Relaxed structures from a DFT study of interstitial C in YF3 (Pnma)

They can include metastable forms and reference structures, such as a clean host or a free molecule. Learned potentials proposed many of the starting structures, and made any amorphous part.

A periodic cell (CF72Y24, charge +3, atomic moments summing to 0.8 μB), relaxed in r2SCAN with forces of up to 0.30 eV/Å left:
97
Lattice="6.3732 -6.8609 4.3766 -6.3732 -6.8609 -4.3766 6.3732 0 -8.7532" pbc="T T T"
F 2.323 -6.422 -11.459
Y 2.241 -8.643 -10.715
C 4.477 -6.044 -9.406
F 1.085 -7.253 -9.269
F 3.269 -5.516 -9.238
Y 5.625 -8.909 -9.006
Y 5.499 -1.762 -9.036
F 3.389 -8.507 -8.444
Y 0.744 -5.13 -8.367
F 4.975 -6.491 -8.251
F 5.306 -10.87 -8.213
F -1.082 -6.418 -8.211
F 5.249 -4.031 -8.203
F 2.304 -3.911 -7.184
F 2.157 -10.704 -7.111
F 8.383 -10.735 -7.064
F 2.261 -6.351 -7.086
F 8.537 -6.449 -7.147
F 8.505 -3.89 -7.068
F 6.486 -8.589 -6.959
F 0.15 -8.536 -6.951
F 6.48 -1.74 -6.95
Y 4.005 -12.039 -6.78
Y 4.11 -5.038 -6.376
Y 2.364 -8.559 -6.309
Y 8.69 -8.538 -6.272
F 6.316 -5.255 -6.274
Y 2.35 -1.688 -6.333
F -0.127 -5.131 -6.214
F 6.237 -12.072 -6.147
F 4.252 -9.837 -6.076
F -2.179 -7.256 -6.017
F 4.293 -7.273 -6.041
F 4.259 -2.899 -6.027
F 4.216 -0.417 -5.994
F 1.156 -3.014 -4.955
F 7.422 -9.893 -4.865
F 1.049 -9.826 -4.934
F 1.057 -7.257 -4.897
F 7.412 -7.303 -4.898
F -3.425 -5.081 -4.875
F 7.396 -2.994 -4.896
F -5.318 -7.349 -4.847
F 9.414 -5.156 -4.783
F 3.038 -11.996 -4.743
Y -0.839 -8.576 -4.677
Y 5.521 -8.579 -4.63
F 3.017 -5.167 -4.563
Y 5.519 -1.677 -4.595
Y 0.82 -11.975 -4.134
Y 0.848 -5.147 -4.076
Y 7.236 -5.149 -4.092
F 9.686 -8.583 -4.025
F 3.305 -8.534 -4.01
F 5.266 -3.915 -3.972
F -0.947 -3.761 -4.02
F 3.334 -1.707 -3.963
F 5.272 -10.724 -3.874
F -2.996 -8.566 -3.911
F 5.3 -6.404 -3.879
F -1.049 -10.712 -3.836
F 11.645 -6.516 -3.823
F -1.1 -6.382 -3.847
Y -2.419 -4.819 -2.966
F 2.093 -10.682 -2.765
F 2.066 -13.269 -2.706
F 8.502 -6.418 -2.723
F 6.498 -8.576 -2.564
F 2.054 -6.412 -2.59
F 2.091 -3.872 -2.637
F 0.114 -1.742 -2.575
Y 3.952 -11.993 -2.545
F 0.077 -8.588 -2.518
Y 4.036 -5.129 -2.405
Y 2.325 -1.704 -1.955
Y 2.335 -8.571 -1.94
F -0.231 -5.063 -1.837
F 6.244 -5.114 -1.847
F -0.174 -12.008 -1.737
F -2.173 -9.812 -1.677
F 4.212 -9.845 -1.703
F 4.21 -7.277 -1.663
F -2.204 -3.068 -1.655
F 4.25 -2.972 -1.686
F -1.961 -7.104 -1.504
F 7.457 -7.268 -0.55
F 1.117 -9.963 -0.52
F 0.817 -7.277 -0.456
F 1.039 -2.99 -0.475
F 3.092 -5.111 -0.352
Y 5.582 -8.493 -0.347
Y 0.958 -5.091 0.239
Y 0.77 -12.154 0.324
F 3.336 -8.67 0.398
F 5.332 -6.409 0.511
Y 4.053 -5.175 1.942
F 4.248 -7.337 2.692

A periodic cell (CF72Y24, charge +4), relaxed in r2SCAN with forces of up to 0.26 eV/Å left:
97
Lattice="6.3732 -6.8609 4.3766 -6.3732 -6.8609 -4.3766 6.3732 0 -8.7532" pbc="T T T"
F 2.121 -6.288 -11.446
Y 2.417 -8.259 -10.7
F 0.967 -7.415 -9.232
F 3.092 -5.166 -9.142
Y 5.492 -8.661 -9.029
Y 5.569 -1.741 -8.979
Y 0.856 -5.149 -8.489
F 3.246 -8.592 -8.425
F 5.154 -10.816 -8.29
F 3.451 -1.979 -8.325
F 5.469 -6.454 -8.153
F -1.06 -6.393 -8.237
F 5.519 -3.997 -8.135
F 8.456 -6.327 -7.226
F 2.087 -11.071 -7.056
F 8.496 -10.65 -7.137
F 2.113 -6.463 -7.115
F 2.148 -3.917 -7.057
F 6.478 -8.669 -6.962
Y 3.973 -5.207 -6.955
F 6.669 -1.807 -6.965
F 0.194 -8.61 -6.901
F 8.099 -3.904 -6.947
Y 4.193 -12.071 -6.589
Y 2.353 -8.576 -6.259
Y 8.704 -8.574 -6.323
F -0.109 -5.112 -6.26
Y 2.524 -1.843 -6.295
F 6.348 -11.955 -6.19
F 4.186 -9.869 -6.107
F -2.115 -7.315 -6.119
F 4.258 -7.292 -6.114
F 4.377 -3.148 -5.938
F 4.382 -0.558 -5.936
F 6.585 -4.965 -5.803
C 7.696 -4.284 -5.723
F 8.655 -5.006 -5.137
F 7.353 -7.25 -4.966
F 7.548 -3.173 -4.99
F 1.012 -2.878 -4.994
F 1.079 -9.867 -4.898
F 7.472 -9.839 -4.873
F -5.32 -7.28 -4.867
F 1.07 -7.288 -4.875
Y 5.516 -8.643 -4.755
F -3.353 -5.122 -4.78
F 3.025 -5.133 -4.784
F 3.084 -11.985 -4.664
Y -0.841 -8.553 -4.65
Y 5.419 -1.744 -4.394
Y 0.804 -5.122 -4.223
F 3.31 -8.563 -4.05
Y 0.886 -11.914 -3.973
F -3.062 -8.569 -3.982
F -1.101 -6.391 -3.96
F -1.079 -3.827 -3.989
F 3.226 -1.756 -4.016
F 5.33 -10.729 -3.924
F 5.132 -6.503 -3.873
F -1.045 -10.668 -3.797
F 11.701 -6.457 -3.777
F 5.576 -3.996 -3.753
F 9.073 -6.66 -3.074
Y 7.074 -5.94 -3.1
F 2.117 -13.297 -2.726
F 6.654 -8.283 -2.714
F 2.03 -3.825 -2.75
F 2.169 -10.704 -2.647
F 0.08 -8.609 -2.573
F 2.009 -6.332 -2.605
Y 3.896 -5.06 -2.561
Y -2.382 -5.034 -2.582
F 0.14 -1.692 -2.594
Y 4.051 -11.989 -2.426
Y 2.344 -8.572 -1.967
F -0.224 -5.095 -2.01
Y 2.315 -1.676 -1.893
F -0.157 -12.006 -1.82
F 4.306 -9.765 -1.766
F 4.225 -2.946 -1.764
F -2.45 -9.991 -1.711
F -2.047 -7.221 -1.664
F -2.081 -2.961 -1.704
F 4.184 -7.201 -1.631
F 5.911 -5.1 -1.501
F 7.577 -6.933 -0.956
F 0.985 -9.89 -0.554
F 1.035 -7.428 -0.555
F 1.106 -3.032 -0.523
Y 5.506 -8.557 -0.288
F 3.099 -4.984 -0.346
Y 0.869 -5.282 -0.21
Y 0.797 -11.977 0.246
F 3.341 -8.547 0.387
F 5.462 -6.491 0.559
Y 4.132 -5.242 1.73
F 4.129 -7.198 2.822

A periodic cell (CF72Y24, charge +4), relaxed in r2SCAN with forces of up to 0.28 eV/Å left:
97
Lattice="6.3732 -6.8609 4.3766 -6.3732 -6.8609 -4.3766 6.3732 0 -8.7532" pbc="T T T"
F 2.04 -6.564 -11.48
Y 2.379 -8.626 -10.583
F 3.897 -3.012 -10.217
F 0.927 -7.347 -9.387
F 3.057 -5.261 -9.165
Y 5.522 -8.612 -9.015
Y 0.859 -5.124 -8.54
F 3.267 -8.577 -8.401
F 5.478 -4.036 -8.255
F 5.498 -1.667 -8.271
F 5.311 -10.796 -8.231
F 5.335 -6.533 -8.159
F -1.046 -6.36 -8.215
F 2.249 -3.737 -7.17
F 8.446 -10.904 -7.057
F 2.113 -10.653 -7.13
F 2.102 -6.357 -7.077
F 0.164 -8.552 -6.856
F 6.318 -8.614 -6.91
F 8.809 -6.548 -6.948
F 8.508 -3.917 -6.941
Y 4.046 -5.124 -6.83
Y 3.97 -11.854 -6.639
Y 8.453 -8.725 -6.604
F 6.196 -12.074 -6.261
Y 2.366 -8.514 -6.273
F 6.292 -5.252 -6.151
F -0.113 -5.072 -6.187
F 4.357 -2.921 -6.061
Y 2.389 -1.691 -6.122
F 4.217 -9.772 -6.004
F -1.999 -7.222 -6.023
F 4.196 -7.211 -5.959
F 4.301 -0.413 -6.02
F 7.249 -2.962 -5.045
F 7.454 -9.849 -4.946
F 1.13 -7.284 -4.851
F 7.464 -7.333 -4.948
F -5.35 -7.199 -4.917
F 1.023 -2.992 -4.939
F 1.131 -9.83 -4.842
F 9.462 -5.196 -4.779
F 3.054 -11.907 -4.659
F -3.253 -5.171 -4.7
F 3.089 -5.001 -4.7
Y -0.757 -8.553 -4.609
Y 5.54 -8.507 -4.587
C 11.068 -7.607 -4.382
Y 5.462 -1.7 -4.418
Y 0.92 -5.154 -4.221
Y 0.851 -11.96 -4.056
F 9.808 -7.921 -4.113
Y 7.231 -5.16 -4.07
F -1.021 -10.664 -3.855
F 5.357 -10.677 -3.878
F -2.935 -8.475 -3.92
F 3.358 -8.549 -3.928
F 11.431 -6.431 -3.877
F 3.258 -1.719 -3.941
F -0.958 -6.387 -3.811
F 5.346 -6.394 -3.783
F 5.338 -3.862 -3.776
F -0.973 -3.788 -3.537
F 0.378 -1.563 -2.771
F 2.208 -13.207 -2.665
F 2.109 -10.693 -2.585
F 8.549 -6.377 -2.646
F 2.093 -6.346 -2.65
F 1.805 -3.765 -2.576
Y 4.074 -11.921 -2.458
F 0.153 -8.549 -2.46
F 6.572 -8.499 -2.545
Y -2.48 -5.376 -2.52
Y 4.013 -5.086 -2.406
Y 2.354 -8.541 -1.946
F -0.165 -11.943 -1.775
F -2.107 -9.839 -1.652
F 6.198 -5.133 -1.712
F 4.213 -2.945 -1.653
Y 2.487 -1.516 -1.75
F 4.28 -9.827 -1.612
F -2.133 -7.348 -1.645
F 4.194 -7.229 -1.632
F -0.207 -5.262 -1.594
Y -0.336 -3.111 -1.492
F 7.482 -7.203 -0.513
Y 5.59 -8.447 -0.423
F 1.15 -9.798 -0.34
F 1.185 -7.392 -0.294
F 3.064 -5.13 -0.279
F 1.358 -2.955 -0.273
Y 0.881 -11.994 0.191
F 3.545 -8.62 0.516
Y 0.938 -5.356 0.546
F 5.319 -6.433 0.638
Y 4.073 -5.013 1.876
F 4.813 -7.504 3.032

A periodic cell (CF72Y24, charge +1, atomic moments summing to 0.7 μB), relaxed in r2SCAN with forces of up to 0.27 eV/Å left:
97
Lattice="6.3732 -6.8609 4.3766 -6.3732 -6.8609 -4.3766 6.3732 0 -8.7532" pbc="T T T"
F 2.182 -6.438 -11.488
Y 2.409 -8.575 -10.687
F 3.93 -3.063 -10.189
F 1.099 -7.297 -9.298
Y 5.546 -8.614 -9.054
F 3.064 -5.223 -9.106
Y 0.841 -5.139 -8.518
Y 5.029 -1.662 -8.477
F 3.339 -8.587 -8.411
F 5.351 -13.211 -8.287
F 5.347 -10.731 -8.268
F 5.323 -6.463 -8.252
F -1.057 -6.426 -8.314
F 5.419 -3.908 -8.224
F 8.474 -10.766 -7.163
F 8.511 -3.842 -7.196
F 2.133 -10.711 -7.121
F 2.114 -6.43 -7.097
F 8.547 -6.435 -7.11
F 2.128 -3.854 -7.102
F 0.185 -8.576 -7.012
F 6.469 -8.573 -6.997
Y 4.034 -11.959 -6.859
Y 4.016 -5.176 -6.865
F 6.59 -1.705 -6.922
Y 8.641 -8.598 -6.366
Y 2.354 -8.569 -6.337
F 4.29 -0.486 -6.25
F 6.218 -12.036 -6.192
F 6.243 -5.167 -6.208
F -0.139 -5.119 -6.208
F 4.28 -2.909 -6.247
Y 2.269 -1.702 -6.214
F 4.245 -9.842 -6.076
F 4.236 -7.29 -6.067
F -1.956 -7.223 -6.068
F 7.361 -9.882 -4.977
F -5.171 -7.296 -4.971
F 7.356 -7.26 -4.975
F 1.065 -9.858 -4.93
F 1.067 -7.289 -4.92
F 0.985 -3.002 -4.935
F 7.465 -3.018 -4.946
F 3.057 -12.009 -4.805
F 9.416 -5.165 -4.768
F -3.274 -5.147 -4.824
F 3.044 -5.131 -4.825
Y 5.521 -8.557 -4.677
Y 5.604 -1.708 -4.686
Y -0.772 -8.572 -4.624
Y 0.832 -12 -4.137
F -2.983 -8.573 -4.053
Y 7.201 -5.154 -4.115
Y 0.841 -5.132 -4.132
F 3.391 -1.658 -4.085
F 3.318 -8.572 -4.026
F 9.272 -8.514 -3.961
F -1.052 -10.751 -3.87
F 5.317 -10.702 -3.879
F 5.292 -6.413 -3.863
F 5.306 -3.844 -3.941
F -1.027 -6.397 -3.844
F -1.079 -3.788 -3.78
F 2.22 -13.277 -2.777
F 2.133 -10.722 -2.766
F 2.124 -6.4 -2.751
F 2.245 -3.783 -2.845
F 8.466 -6.401 -2.658
F 0.144 -8.582 -2.583
F 6.462 -8.538 -2.561
F 0.42 -1.894 -2.639
Y 4.055 -11.96 -2.519
Y 4.019 -5.119 -2.497
Y -2.345 -5.133 -2.43
Y 2.329 -8.571 -1.976
F -0.101 -12.033 -1.873
Y 2.627 -1.574 -1.927
F -0.093 -5.19 -1.802
F 6.213 -5.143 -1.82
F -2.122 -9.894 -1.696
F 4.223 -9.844 -1.713
F -2.089 -7.315 -1.698
F 4.199 -7.281 -1.694
F 4.357 -2.961 -1.704
C -0.037 -2.572 -1.446
F 1.207 -3.042 -0.826
F 1.073 -9.876 -0.582
F 1.081 -7.335 -0.527
F 7.383 -7.317 -0.459
Y 5.463 -8.569 -0.38
F 3.032 -5.144 -0.444
Y 0.899 -12.05 0.188
Y 0.855 -5.245 0.286
F 3.335 -8.596 0.37
F 5.3 -6.5 0.561
Y 4.044 -5.183 1.929
F 4.202 -7.373 2.806

A periodic cell (CF72Y24, charge +1, atomic moments summing to 0.7 μB), relaxed in r2SCAN with forces of up to 0.33 eV/Å left:
97
Lattice="6.3732 -6.8609 4.3766 -6.3732 -6.8609 -4.3766 6.3732 0 -8.7532" pbc="T T T"
F 2.246 -6.47 -11.325
Y 2.409 -8.607 -10.606
F 1.067 -7.29 -9.233
F 3.076 -5.152 -9.074
Y 5.576 -8.591 -8.958
Y 5.577 -1.659 -9.031
F 3.34 -8.61 -8.362
Y 0.836 -5.145 -8.413
F 5.349 -13.237 -8.226
F -1.065 -6.442 -8.184
F 5.305 -6.413 -8.209
F 5.307 -3.825 -8.244
Y 7.293 -12.029 -8.116
F 5.388 -10.702 -8.127
F 2.109 -10.736 -7.078
F 8.463 -6.416 -7.086
F 2.144 -3.863 -7.078
F 8.501 -3.856 -7.094
F 2.122 -6.422 -7.047
Y 4.005 -11.982 -6.858
F 8.592 -10.732 -6.911
F 0.137 -8.595 -6.938
F 6.494 -8.529 -6.853
F 6.556 -1.668 -6.945
Y -2.315 -5.207 -6.766
Y 4.03 -5.145 -6.83
Y 2.337 -8.575 -6.283
Y 8.745 -8.547 -6.261
Y 2.37 -1.738 -6.327
F -0.136 -5.169 -6.161
F 6.245 -5.121 -6.221
F 6.204 -12.022 -6.073
F 4.257 -2.97 -6.084
F 4.229 -9.861 -6.02
F -2.113 -7.308 -5.975
F 4.206 -7.306 -6.024
F 4.224 -0.395 -6.038
F 1.082 -9.891 -4.896
F 7.418 -9.851 -4.855
F 1.046 -7.313 -4.877
F -5.269 -7.226 -4.878
F 1.056 -3.025 -4.932
F 7.441 -2.995 -4.902
F 7.458 -7.299 -4.846
F 9.431 -5.151 -4.78
F 3.044 -5.127 -4.758
F 3.072 -11.878 -4.707
F -3.306 -5.164 -4.658
Y 5.546 -1.701 -4.659
Y -0.829 -8.603 -4.605
Y 5.51 -8.583 -4.623
Y 7.219 -5.142 -4.178
Y 0.836 -5.135 -4.111
F 3.264 -8.645 -3.953
F 9.717 -8.52 -4.023
F 3.348 -1.737 -4.003
F -0.986 -10.79 -3.898
F -3.005 -8.61 -3.932
F 5.304 -6.41 -3.936
F -1.066 -3.87 -3.881
F 5.306 -3.847 -3.924
F 5.316 -10.732 -3.776
F -1.025 -6.436 -3.803
F 2.24 -13.294 -2.817
F 2.119 -6.383 -2.724
F 2.124 -3.831 -2.732
F 6.478 -8.599 -2.55
F 8.463 -6.376 -2.628
F 0.166 -1.655 -2.612
F 1.562 -10.886 -2.511
F 0.178 -8.615 -2.521
Y 3.999 -5.11 -2.547
Y -2.26 -5.146 -2.374
F -0.017 -12.447 -2.33
F 6.203 -5.136 -1.994
Y 2.36 -1.693 -1.933
Y 2.338 -8.434 -1.841
F 4.25 -7.309 -1.785
F -0.1 -5.081 -1.811
F -2.083 -9.94 -1.654
F 4.025 -9.921 -1.675
F 4.244 -3.007 -1.659
F -2.063 -2.936 -1.673
C 0.564 -11.39 -1.593
F -2.043 -7.337 -1.623
F 7.454 -7.386 -0.552
F 1.012 -7.167 -0.545
F 1.062 -2.95 -0.536
F 3.02 -5.137 -0.405
Y 5.522 -8.616 -0.316
F 1.24 -9.596 -0.235
Y 7.251 -5.253 -0.137
F 5.262 -6.445 0.263
Y 0.798 -5.085 0.279
F 3.399 -8.464 0.412
Y 3.955 -5.166 1.764
F 4.279 -7.217 2.675

A periodic cell (CF72Y24, charge -1, atomic moments summing to 0.7 μB), relaxed in r2SCAN with forces of up to 0.21 eV/Å left:
97
Lattice="6.3732 -6.8609 4.3766 -6.3732 -6.8609 -4.3766 6.3732 0 -8.7532" pbc="T T T"
F 2.144 -6.383 -11.501
Y 2.356 -8.532 -10.684
F 1.046 -7.221 -9.369
F 3.043 -5.099 -9.143
Y 5.542 -1.676 -9.061
Y 5.519 -8.535 -9.014
Y 0.828 -5.129 -8.484
F 3.332 -8.507 -8.361
F -1.1 -6.339 -8.308
F 5.314 -10.69 -8.234
F 5.298 -6.386 -8.229
F 5.319 -3.826 -8.247
F 2.362 -10.701 -7.181
F 8.503 -10.678 -7.086
F 2.129 -6.392 -7.104
F 8.51 -6.397 -7.109
F 2.089 -3.831 -7.111
F 8.51 -3.815 -7.123
F 6.512 -8.522 -6.951
F 6.534 -1.675 -7.022
F 0.234 -9.996 -6.887
C -0.01 -8.538 -6.946
Y 4.061 -11.974 -6.817
Y 4.01 -5.105 -6.826
Y 8.715 -8.522 -6.285
Y 2.309 -1.663 -6.325
F 6.27 -11.954 -6.207
Y 2.32 -8.533 -6.241
F -0.152 -5.157 -6.168
F 6.259 -5.122 -6.219
F 4.175 -2.94 -6.161
F 4.195 -0.379 -6.095
F 4.295 -9.82 -5.992
F -2.193 -7.213 -5.998
F 4.228 -7.241 -6.02
F 7.414 -2.972 -4.973
F 7.424 -9.816 -4.909
F -5.319 -7.247 -4.933
F 7.422 -7.235 -4.904
F 1.024 -2.965 -4.931
F 3.032 -11.946 -4.753
F 2.963 -5.14 -4.809
F 9.379 -5.149 -4.839
Y 5.505 -1.673 -4.768
F 1.171 -9.801 -4.705
F 1.139 -7.221 -4.748
F -3.319 -5.087 -4.746
Y -0.81 -8.516 -4.628
Y 5.543 -8.524 -4.645
Y 0.833 -11.97 -4.083
Y 0.826 -5.101 -4.087
Y 7.195 -5.047 -4.079
F 5.125 -3.948 -4.09
F -3.072 -8.535 -3.993
F 9.679 -8.522 -4.03
F 3.291 -1.677 -4.045
F -1.045 -10.688 -3.857
F 3.376 -8.527 -3.931
F 11.703 -6.388 -3.868
F 5.344 -10.676 -3.815
F -1.063 -6.374 -3.837
F 5.32 -6.407 -3.842
F -1.063 -3.813 -3.836
F 2.122 -13.253 -2.726
F 8.48 -6.365 -2.717
F 2.125 -3.816 -2.745
F 2.141 -10.721 -2.626
F 6.494 -8.526 -2.569
F 2.139 -6.355 -2.644
F 0.136 -1.687 -2.575
Y 4.026 -11.973 -2.459
F 0.133 -8.526 -2.505
Y -2.361 -5.099 -2.46
Y 4.025 -5.107 -2.465
Y 2.343 -8.54 -1.902
Y 2.367 -1.677 -1.936
F -0.146 -11.956 -1.805
F -0.155 -5.107 -1.792
F -2.142 -9.819 -1.659
F -2.14 -7.247 -1.665
F 6.175 -5.282 -1.741
F -2.14 -2.957 -1.668
F 4.248 -9.823 -1.642
F 4.223 -7.263 -1.636
F 4.182 -2.985 -1.641
F 1.053 -2.967 -0.557
F 1.05 -9.812 -0.496
F 1.046 -7.252 -0.501
F 7.429 -7.272 -0.51
F 3.049 -5.112 -0.375
Y 5.53 -8.528 -0.268
Y 0.845 -11.961 0.254
Y 0.834 -5.108 0.277
F 3.317 -8.545 0.392
F 5.32 -6.405 0.558
Y 4.012 -5.103 1.9
F 4.245 -7.259 2.698

A periodic cell (CF72Y24, charge -1, atomic moments summing to 0.6 μB), relaxed in r2SCAN with forces of up to 0.27 eV/Å left:
97
Lattice="6.3732 -6.8609 4.3766 -6.3732 -6.8609 -4.3766 6.3732 0 -8.7532" pbc="T T T"
F 2.121 -6.446 -11.495
Y 2.34 -8.604 -10.685
F 1.027 -7.3 -9.324
F 3.019 -5.172 -9.21
Y 5.542 -8.603 -9.07
Y 5.551 -1.747 -9.049
F 5.215 -6.475 -8.464
Y 0.824 -5.173 -8.511
F 3.362 -8.563 -8.386
F 5.287 -3.885 -8.333
F 5.344 -10.735 -8.229
F -1.061 -6.451 -8.248
F 8.628 -6.537 -7.194
F 2.095 -3.889 -7.166
F 2.191 -10.723 -7.053
F 8.515 -10.746 -7.128
F 2.134 -6.457 -7.137
F 8.556 -3.852 -7.148
F 6.535 -8.545 -6.976
F 6.496 -1.764 -6.956
F 0.13 -8.541 -6.934
Y 4.057 -5.182 -6.942
Y 4.049 -12.018 -6.832
Y 2.352 -8.594 -6.324
Y 8.744 -8.605 -6.308
C 6.561 -5.416 -6.282
F 6.244 -12.022 -6.206
F -0.132 -5.17 -6.214
F 4.279 -9.859 -6.057
F 4.237 -7.314 -6.088
F -2.13 -7.292 -6.037
F 4.01 -2.892 -6.013
F 4.223 -0.423 -6.038
F 5.796 -4.161 -5.895
F 7.408 -9.91 -4.965
F 1.05 -9.876 -4.918
F -5.322 -7.312 -4.916
F 1.087 -7.311 -4.913
F 1.067 -3.005 -4.941
F 7.528 -7.443 -4.768
F -3.318 -5.167 -4.779
F 3.069 -5.17 -4.813
F 7.537 -2.935 -4.793
F 3.052 -12.011 -4.75
Y -0.834 -8.589 -4.667
Y 5.556 -8.567 -4.691
F 9.476 -5.176 -4.731
Y 5.512 -1.769 -4.675
Y 0.873 -5.153 -4.153
Y 0.83 -12.027 -4.092
Y 7.232 -5.162 -4.065
F -3.055 -8.563 -4.007
F 3.343 -8.587 -4.018
F 9.733 -8.621 -4.029
F 5.318 -10.737 -3.875
F -1.026 -6.44 -3.908
F -1.041 -3.888 -3.91
F 3.368 -1.68 -3.906
F -1.042 -10.734 -3.821
F 11.712 -6.457 -3.844
F 5.321 -6.436 -3.843
F 5.337 -3.791 -3.635
F 2.123 -13.291 -2.703
F 2.134 -10.735 -2.73
F 2.145 -6.441 -2.735
F 8.517 -6.409 -2.679
F 2.151 -3.877 -2.747
F 0.155 -8.597 -2.603
F 6.442 -8.599 -2.572
F 0.157 -1.745 -2.596
Y 4.028 -12.028 -2.49
Y -2.338 -5.179 -2.51
Y 4.031 -5.159 -2.451
Y 8.654 -8.559 -2.009
Y 2.368 -8.602 -1.947
F -0.138 -5.165 -1.904
Y 2.362 -1.727 -1.915
F -0.14 -12.028 -1.804
F -2.139 -7.36 -1.785
F -2.132 -9.891 -1.653
F 4.241 -9.889 -1.69
F 4.233 -7.32 -1.66
F 6.199 -5.208 -1.721
F -2.114 -3.021 -1.73
F 4.205 -3.015 -1.587
F 1.063 -9.887 -0.558
F 1.068 -7.345 -0.573
F 1.058 -3.015 -0.556
F 7.429 -7.316 -0.527
F 3.098 -5.171 -0.401
Y 5.535 -8.599 -0.281
Y 0.858 -5.204 0.174
Y 0.839 -12.027 0.256
F 3.343 -8.643 0.356
F 5.322 -6.463 0.546
Y 4.011 -5.173 1.918
F 4.276 -7.326 2.721

A periodic cell (CF72Y24, charge -2), relaxed in r2SCAN with forces of up to 0.31 eV/Å left:
97
Lattice="6.3732 -6.8609 4.3766 -6.3732 -6.8609 -4.3766 6.3732 0 -8.7532" pbc="T T T"
F 2.157 -6.527 -11.597
Y 2.381 -8.575 -10.653
F 1.046 -7.38 -9.266
F 2.92 -3.822 -9.221
Y 5.569 -8.61 -9.016
C 3.197 -5.434 -9.047
Y 5.56 -1.725 -9.029
Y 0.997 -5.163 -8.533
F 3.341 -8.571 -8.359
F 5.327 -10.752 -8.232
F -1.028 -6.455 -8.232
F 5.424 -3.83 -8.202
F 5.497 -6.551 -8.109
F 8.53 -10.733 -7.191
F 2.146 -10.741 -7.108
F 8.519 -6.466 -7.092
F 8.525 -3.874 -7.107
F 6.613 -8.631 -7.026
F 6.544 -1.712 -6.953
F 0.127 -8.621 -6.941
F 1.993 -6.499 -6.881
Y 4.021 -5.183 -6.876
F 2.053 -3.869 -6.94
Y 4.047 -12.025 -6.834
Y 2.328 -8.596 -6.284
Y 2.35 -1.736 -6.277
F 6.265 -12.05 -6.228
Y 8.751 -8.674 -6.227
F 6.301 -5.143 -6.173
F 4.242 -9.868 -6.058
F -0.21 -5.167 -6.1
F 4.251 -2.986 -6.057
F -2.12 -7.334 -6.041
F 4.233 -7.333 -6.029
F 4.248 -0.437 -6.029
F 1.032 -9.912 -4.927
F 7.195 -9.808 -4.938
F 7.414 -7.313 -4.902
F -3.396 -5.178 -4.896
F 7.449 -3.028 -4.909
F 3.027 -12.033 -4.808
F 1.025 -7.376 -4.812
F 9.422 -5.163 -4.763
F 1.074 -2.973 -4.848
F 3.044 -5.166 -4.696
Y 5.549 -1.729 -4.657
Y -0.85 -8.602 -4.623
Y 5.476 -8.58 -4.594
Y 0.835 -12.039 -4.108
Y 0.829 -5.171 -4.109
Y 7.221 -5.17 -4.119
F -3.044 -8.637 -4.005
F 3.273 -8.592 -3.999
F 9.735 -8.472 -3.961
F 3.342 -1.735 -3.997
F 5.316 -6.428 -3.851
F 11.703 -6.443 -3.858
F -1.005 -3.886 -3.895
F 5.331 -3.876 -3.858
F -1.063 -10.756 -3.847
F 5.204 -10.697 -3.832
F -1.059 -6.472 -3.833
F 2.164 -13.323 -2.767
F 2.148 -10.739 -2.769
F 2.15 -6.457 -2.707
F 8.513 -6.436 -2.717
F 2.145 -3.877 -2.705
F 0.162 -8.65 -2.582
F 0.238 -1.666 -2.629
Y 4.056 -12.029 -2.485
F 6.501 -8.586 -2.541
Y 4.015 -5.162 -2.479
Y -2.339 -5.183 -2.357
Y 2.359 -8.607 -1.907
F -1.904 -2.833 -1.875
Y 2.371 -1.734 -1.926
F -0.126 -12.035 -1.83
F -0.062 -5.173 -1.817
F 6.227 -5.164 -1.81
F -2.044 -7.431 -1.726
F 4.258 -7.317 -1.681
F 4.256 -3.031 -1.668
F -2.134 -9.924 -1.637
F 4.222 -9.866 -1.64
F 1.052 -9.908 -0.577
F 1.087 -7.324 -0.574
F 7.419 -7.293 -0.552
F 1.086 -3 -0.552
F 1.046 -0.448 -0.579
F 3.059 -5.172 -0.393
Y 5.528 -8.614 -0.238
Y 0.862 -12.04 0.256
Y 0.851 -5.173 0.276
F 3.299 -8.566 0.377
F 5.31 -6.451 0.519
Y 4.014 -5.181 1.914
F 4.245 -7.265 2.733
